TaRu8 (space group I4/mmm) by vdW-DF -> electronic density of states near the Fermi level (within about 0.2 eV) 1.153 states/eV per atom
C15 CaNi2 by GGA-PBEsol -> electronic density of states near the Fermi level (within about 0.2 eV) 0.902 states/eV per atom, modulus of rigidity (Hill average) 48.28 GPa, E_Hill 125.6 GPa, single-crystal elastic constant C11 157.7 GPa, single-crystal elastic constant C12 79.06 GPa, single-crystal elastic constant C44 55.35 GPa
Ni5Cu (space group P-6m2), -0.75% biaxial strain in the (0001) plane by GGA-PBEsol -> electronic density of states near the Fermi level (within about 0.2 eV) 1.651 states/eV per atom, spin polarisation near the Fermi level -77.19 %, max. atomic spin moment m_s 0.623 μB, magnetocrystalline anisotropy per atom (positive favours an easy axis over an easy plane) -0.041 meV atom⁻¹, volumetric magnetocrystalline anisotropy K_mc (positive for easy axis, negative for easy plane) -0.631 MJ/m³, M_orb for the most magnetic atomic species 0.042 μB
Mo3Cu (space group Pm-3n), on the lattice of Mo3Pt by WC -> electronic density of states near the Fermi level (within about 0.2 eV) 0.863 states/eV per atom
GdMnSi (space group P4/nmm), under biaxial strain of +1% in the (100) plane, other dimensions fixed by r²SCAN -> electronic density of states near the Fermi level (within about 0.2 eV) 0.605 states/eV per atom, spin polarisation near the Fermi level -30.84 %, max. atomic spin moment m_s 6.927 μB
C40 niobium disilicide by r²SCAN -> electronic density of states near the Fermi level (within about 0.2 eV) 0.352 states/eV per atom, modulus of rigidity (Hill average) 152.0 GPa, E_Hill 357.5 GPa, single-crystal elastic constant C11 368.2 GPa, single-crystal elastic constant C12 68.08 GPa, single-crystal elastic constant C13 81.81 GPa [measured: shear modulus = 153.2 GPa (single crystal, resonant ultrasound spectroscopy), Young's modulus = 362.8 GPa (single crystal, resonant ultrasound spectroscopy), C11 = 380.2 GPa (single crystal, resonant ultrasound spectroscopy), C12 = 75.9 GPa (single crystal, resonant ultrasound spectroscopy), C13 = 88.3 GPa (single crystal, resonant ultrasound spectroscopy)]
TiRh2Al5 (space group Cm), uniaxially strained by +1.6% along [001] by LDA -> electronic density of states near the Fermi level (within about 0.2 eV) 0.543 states/eV per atom
1T-palladium diselenide by LDA (VWN) -> electronic density of states near the Fermi level (within about 0.2 eV) 0.417 states/eV per atom, average Fermi velocity 5.464 10⁵ m/s